First-principles data

At the r2SCAN level, Sm3SbO7 (Cmcm) (remark: 4f moments left out) shows a net moment of 0.0 μB/atom. At the PBE, from the optical spectrum level, Ba<sub>2</sub>Ir<sub>2</sub>I (R-3m) (wavelength: 1550, thickness: 10) shows a plasma energy of the free electrons of 2.48 eV. According to r2SCAN, Zr<sub>5</sub>Si<sub>3</sub>S (P6<sub>3</sub>/mcm) has a density of 5.78 g/cm³, a cohesive energy of 6.16 eV/atom and a states at Fermi level of 0.339 per eV per atom. According to r2SCAN+rVV10, averaged at 300 K, zirconium trisulfide (P2<sub>1</sub>/m) has a mean hole mass of 0.99 mₑ. Experimentally, ZrS3 (P21/m) has a hole mass of 0.49 m_e (along a, nano-ARPES). At the r2SCAN level, AgCdVO<sub>4</sub> (P-42<sub>1</sub>m) shows a volume of 17 Å³/atom. As measured, AgCdVO4 (Pnma) has a volume of 13.29 Å³/atom (diffraction). At the r2SCAN+rVV10 level, calcium hexafluorozirconate (R-3) shows a calculated least direct gap of 7.92 eV. At the r2SCAN level, WAl4 (Cm) shows a lowest plasma frequency of any direction of 1.32 eV, a highest plasma frequency of any direction of 3.02 eV, a root-mean-square Fermi velocity of 3.03 10⁵ m/s, a resistivity times mean free path of 34.5 10⁻¹⁶ Ω m², a resistivity times mean free path, along the best axis of 20.3 10⁻¹⁶ Ω m² and a resistivity times mean free path, along the worst axis of 73.9 10⁻¹⁶ Ω m². At the r2SCAN+rVV10 level, CsSbO<sub>2</sub> (Pma2) shows a net moment of 0.0 μB/atom. According to r2SCAN, Sc<sub>8</sub>B<sub>2</sub>C<sub>3</sub> (R-3m) has a net moment of 0.0 μB/atom. According to HSE06, CuHgSi<sub>3</sub>As<sub>5</sub> (P1) has a calculated least direct gap of 1.09 eV. According to r2SCAN, RaBaCu<sub>4</sub>As<sub>4</sub> (P4/mmm) has a volume of 21 Å³/atom. According to Boltzmann transport at a constant relaxation time (r2SCAN's bands fitted to HSE06's, with spin-orbit coupling), Mg<sub>2</sub>RuH<sub>4</sub> (Cmcm) (temperature: 600, bands: hse06, doping: 21) has a Seebeck coefficient with 10²¹ electrons per cm³ at 600 K from the bands alone of -80 μV/K, a conductivity mass with 10²¹ electrons per cm³ at 600 K of 0.84 mₑ, a complexity factor with 10²¹ electrons per cm³ at 600 K of 2.1, a peak power factor with electrons at 600 K for 10 fs of 23.8 μW/(cm K²), a peak power factor with electrons at 600 K for 10 fs along the best axis of 28.8 μW/(cm K²) and a ratio of the best axis's peak power factor with electrons at 600 K to the worst axis's at that doping of 1.4. According to r2SCAN+rVV10, averaged at 300 K, ScGaN<sub>2</sub> (P3m1) has a mean hole mass of 0.83 mₑ. At the r2SCAN+rVV10 level, SrWP<sub>2</sub> (P31m) shows a volume of 21 Å³/atom. At the r2SCAN+D4 level, W<sub>2</sub>MoSe<sub>4</sub>S<sub>2</sub> (P3m1) shows an energy of formation of -0.7 eV/atom. According to r2SCAN+rVV10, cubic double perovskite Ba<sub>2</sub>CaMoO<sub>6</sub> has a shear modulus of 72 GPa and a Young's modulus of 181 GPa. According to HSE06, Cs<sub>2</sub>SrHgSb<sub>2</sub> (Pmc2<sub>1</sub>) has a calculated least direct gap of 0.65 eV. At the rev-vdW-DF2 level, antimony pentachloride (Pmmn) shows an energy of formation of -0.8 eV/atom. At the r2SCAN level, CuBeP (P4/nmm) shows an energy of formation of -0.2 eV/atom. According to PBEsol, hafnium indium carbide MAX phase has a resistivity at 300 K of a square wire 8 nm wide of 18.7 μΩ cm. At the r2SCAN+rVV10 level, MgAs (F-43m) shows a density of 3.03 g/cm³, an energy above competing phases of 580 meV/atom, a cohesive energy of 2.52 eV/atom and a states at Fermi level of 1.12 per eV per atom. According to r2SCAN, cesium lead fluoride (R3c) has a largest coupling of a shear thickness vibration of 29.3 %. At the G0W0 with spin-orbit coupling level, PbBOF<sub>3</sub> (P2<sub>1</sub>) shows a calculated band gap of 6.8 eV. According to an independent-particle absorption spectrum (r2SCAN+rVV10, shifted to HSE06's gap), K<sub>2</sub>Na<sub>2</sub>BeP<sub>2</sub> (R-3m) has a photon energy at which absorption reaches 1 per μm of 2.26 eV, an electronic permittivity by independent particles of 4.84, a spread of the onset of absorption between polarisations of 0.64 eV and a calculated height of the onset of absorption above the band gap of 0.62 eV.